First-principles data

At the PET-MAD-S 1.6 (machine-learned potential) level, lithium fluoride shows a volume of 8.0 Å³ per atom. As measured, it has a volume of 8.17 Å³/atom (diffraction).
At the HSE06 level, La<sub>2</sub>Ag<sub>3</sub>Si (#25) shows a calculated band gap of 0.00 eV.
At the PBEsol level, Cs<sub>2</sub>KInCl<sub>6</sub> (#148) shows a static dielectric constant of 8.1.
At the r²SCAN level, Cu<sub>2</sub>InGaSe<sub>3</sub>S (#8) shows a density of 5.415 g/cm³, a mean distance to the nearest neighbour of 2.366 Å, a lattice constant a of 7.946 Å, a lattice constant b of 7.993 Å, a lattice constant c of 6.860 Å and a β of the conventional cell of 125.2 °.